{"formula": "BaZrPd2Sb2", "sg": "P-3m1", "xc": "PBEsol", "lowest optical-branch frequency at the BZ center (negative for an imaginary mode) [1/cm]": 17.01}
{"formula": "trigonal TaTi2O6(11-20) surface", "sg": "P-31m", "case": "slab thickness = 5.0 Å", "xc": "HSE12s", "highest spin magnetic moment among all atomic sites [μB]": 0.586}
{"formula": "hexagonal Mn5FeGe3", "sg": "P6_3/mcm", "case": "neutral iron vacancy (V_{Fe}), 36-atom simulation cell, with respect to the elemental phases", "xc": "HSE06", "remark": "doubtful: it includes the strain energy of another functional's geometry", "formation enthalpy [eV]": -0.2}
{"formula": "WMo5N6", "sg": "R32", "case": "neutral Mo vacancy (site 1 of 3), 48-atom cell, from the pure elements", "xc": "r²SCAN", "formation enthalpy [eV]": -1.4}
{"formula": "monoclinic Li3Tl2Br5(010) surface", "sg": "C2/m", "case": "slab thickness = 6.3 Å", "xc": "GAM", "E_vac − E_VBM [eV]": 6.0}
{"formula": "orthorhombic Ga3AlP2As2", "sg": "Amm2", "case": "arsenic-site germanium (Ge_{As}), site fraction 1/8", "xc": "HSE06", "ΔE_sub [eV]": 1.9}
{"formula": "orthorhombic HgZn3SeTe3", "sg": "Amm2", "xc": "r²SCAN", "a [angstrom]": 4.327, "unit cell dimension b [angstrom]": 8.672, "lattice parameter c [angstrom]": 12.25}
{"formula": "GdCd2", "sg": "P6/mmm", "case": "(11-20) surface, 4.9 Å film", "xc": "LDA+U+SOC", "DOS within ~0.2 eV of EF [states/eV per atom]": 1.174, "highest spin magnetic moment among all atomic sites [μB]": 7.038, "largest single-atom μ_orb (magnitude) [μB]": 0.005}
{"formula": "rhombohedral ordered Ta0.625Nb0.375C", "sg": "R-3m", "xc": "BLYP", "DOS within ~0.4 eV of EF [states/eV per atom]": 0.349}
{"formula": "trigonal CrCdO6I(11-20) surface", "sg": "P312", "case": "slab thickness = 10.2 Å", "xc": "PBEsol+DMFT", "remark": "not the ground state", "largest paramagnetic-state d-shell local moment at long times [μB]": 2.901, "largest instantaneous d-electron local moment [μB]": 3.056}
{"formula": "tetragonal SrMnGe", "sg": "P4/nmm", "experiment": "ordered moment 3.29 μB (for Mn, at a low temperature, by neutron diffraction)", "xc": "EV93", "DOS within ~0.2 eV of EF [states/eV per atom]": 0.611, "spin polarisation in the vicinity of the Fermi level [%]": -34.29, "highest spin magnetic moment among all atomic sites [μB]": 2.454}
{"formula": "pyrite-type magnesium peroxide", "case": "magnesium-site arsenic (As_{Mg}), site fraction 1/16", "xc": "r²SCAN+D3(BJ)", "net magnetic moment of the simulation cell (spin only) [μB]": 1}
{"formula": "tetragonal Hf2CrRh(110) surface", "sg": "P4/mmm", "case": "slab thickness = 9.0 Å", "xc": "MACE-MPA-0 (machine-learned potential)", "surface energy [J/m^2]": 1.8}
{"formula": "triclinic Hf3Ni7", "sg": "P-1", "case": "hafnium-site titanium (Ti_{Hf}) (12-fold site), 16.7% Ti-doped", "xc": "PBEsol", "DOS within ~0.4 eV of EF [states/eV per atom]": 0.701}
{"formula": "nickel(II) selenide", "case": "slab model of the (110) surface, ~9 Å thick", "xc": "r²SCAN", "DOS within ~0.2 eV of EF [states/eV per atom]": 0.848}
{"formula": "tetragonal Sc2InAlN4(110) surface", "sg": "P4/mmm", "case": "slab thickness = 11.1 Å", "xc": "PBEsol", "surface energy [J/m^2]": 1.0}
{"formula": "monoclinic TaMoCuAl8", "sg": "Cm", "case": "neutral copper-on-aluminum antisite defect (Cu_{Al}) (next to 8 Al, 1 Mo and 3 Ta), 33-atom simulation cell, with respect to the elemental phases", "xc": "r²SCAN", "formation enthalpy [eV]": 0.6}
{"formula": "zinc aluminate spinel", "case": "zinc-site copper (Cu_{Zn}), site fraction 1/8", "xc": "r²SCAN+D3(BJ)-ATM", "net magnetic moment of the simulation cell (spin only) [μB]": 1}
{"formula": "monoclinic HfZr5TiN7", "sg": "Cm", "case": "nitrogen-site chlorine (Cl_{N}) (site 2 of 7), site fraction 1/21", "xc": "r²SCAN", "a [angstrom]": 5.602, "unit cell dimension b [angstrom]": 3.233, "lattice parameter c [angstrom]": 18.57, "average distance from the impurity site to the 6 nearest atoms [angstrom]": 2.562, "volumetric strain based on volume per atom [%]": 2.692}
{"formula": "Hf3Zr2Se6Te4", "sg": "P3m1", "xc": "r²SCAN+D3(BJ)", "a [angstrom]": 3.839, "lattice parameter c [angstrom]": 32.23}
{"formula": "Zr2ZnAl", "case": "slab model of the (100) surface, ~11 Å slab cut parallel to the {110} planes of the tetragonal parent structure", "xc": "r²SCAN", "DOS within ~0.2 eV of EF [states/eV per atom]": 0.875}
{"formula": "Sr2Nb2O7", "sg": "Cmc21", "experiment": "a = 3.933, b = 26.726, c = 5.683 Å (on the paper's own axes), density 5.1 g/cm³ (X-ray density)", "xc": "r²SCAN", "a [angstrom]": 3.965, "unit cell dimension b [angstrom]": 26.90, "lattice parameter c [angstrom]": 5.737, "ρ [g/cm^3]": 5.135, "average nearest-neighbor distance [angstrom]": 2.013, "average distance from Nb to its 6 nearest neighbors [angstrom]": 2.014}
{"formula": "Ga3Al2N2P3", "sg": "Cm", "case": "(010) surface, 5.3 Å film", "xc": "HSE06", "calculated VBM–CBM gap [eV]": 1.5}
{"formula": "orthorhombic TaSi2C3", "sg": "Cmc2_1", "xc": "HSE12s", "DOS within ~0.4 eV of EF [states/eV per atom]": 0.201}